Computed values

Al3GaScN5 in Imm2, No. 44 by r2SCAN (remark: doubtful) => harmonic mean of the directional hole effective masses 1.005 m_0
Cd3S2Te in Imm2, No. 44 by GW (G0W0@r²SCAN) => theoretical band-gap energy 1.55 eV
L12 Al3Ti, (001) biaxial strain, ε∥ = +1%, ε⊥ = 0 by PET-MAD-S 1.6 (machine-learned potential) => energy relative to the unstrained structure 2.056 meV atom⁻¹, mean biaxial stress (tension positive) 2.127 GPa
CdSe in P42/mnm, +2.4% shear strain between [110] and [001] by HSE12 => theoretical direct band gap 1.928 eV, energy relative to the unstrained structure 0.700 meV atom⁻¹, τ_shear 0.309 GPa [observed: unstrained CdSe (hexagonal, P63mc): band gap = 1.74 eV]
Zn2MgBeS4 in P-42m, No. 111, -1.5% (100) biaxial strain by PBEsol => theoretical direct band gap 2.879 eV
coesite (SiO2) by non-SCC DFTB (tight binding) => volume per atom 11.0 Å3/atom [observed: volume = 11.39 Å³/atom (diffraction)]
α-PbO2, strained +3.6% in shear between [001] and [100] by PET-MAD-S 1.6 (machine-learned potential) => energy relative to the unstrained structure 2.971 meV atom⁻¹, τ_shear 1.931 GPa
SnSi4Ge2C in Cm, No. 8 by r²SCAN+SOC => formation energy 0.26 eV atom⁻¹
FePd2Cu in P4/mmm by rev-vdW-DF2 => N(E) within ~0.2 eV of EF 0.697 states/eV per atom, mean carrier speed at the Fermi energy 4.323 10⁵ m/s, spin polarisation near the Fermi level -53.91 %, highest spin moment of any atom 2.951 μB
Y2InSi in Amm2 by PET-OMAD-S (machine-learned potential) (remark: without LO-TO splitting) => highest optical phonon frequency at Γ 276 cm^-1
Ru4NiCo in P4/mmm, No. 123 by HSE06 => volume per atom 12.3 Å3/atom
Hg2Cd2SeSTe2 in Pm, No. 6 by LDA => formation energy -0.32 eV atom⁻¹
RhLuH6 in R-3m, No. 166 by r2SCAN => volume per atom 7.9 Å3/atom
SnLaN in P4/nmm, No. 129, using the LaSnO cell parameters by HISS+SOC => theoretical band-gap energy 0.00 eV
Sn2TiS4Se2 in P-3m1, No. 164 by r²SCAN+rVV10 => volume per atom 23.0 Å3/atom
YCuTe2 in P3m1 by PBEsol => formation energy -0.88 eV atom⁻¹
Al5P2As2Sb in R3m by r²SCAN+SOC => theoretical band-gap energy 0.43 eV
Al3CoIr2 in P4/mmm, No. 123 by PET-OMat-S (machine-learned potential) => minimum optical phonon frequency ω_min at the Γ point (imaginary modes negative) 94.55 cm^-1
MoW3 in P4/mmm, No. 123 by r2SCAN (remark: without LO-TO splitting) => highest optical phonon frequency at Γ 247 cm^-1
MgSr2P2 in Cmc2_1, No. 36 by PBEsol => harmonic mean of the directional hole effective masses 0.557 m_0, shear modulus (VRH average) 29.86 GPa, Hill-averaged Young's modulus 73.98 GPa, νH 0.239, polycrystalline longitudinal sound velocity 5.117 km s⁻¹
NiTe in R3m, No. 160 by r2SCAN => minimum optical phonon frequency ω_min at the Γ point (imaginary modes negative) 99.92 cm^-1
SnLiNO in R3m, No. 160 by SCAN+rVV10 => volume per atom 13.0 Å3/atom
ZnMgSr2 in P4/mmm, No. 123, strained +1.12% in shear between [100] and [001] by HISS (remark: without LO-TO splitting) => highest optical phonon frequency at Γ 162 cm^-1
In3GaSb4 in P-4m2 by PET-OMat-S (machine-learned potential) => formation energy -0.11 eV atom⁻¹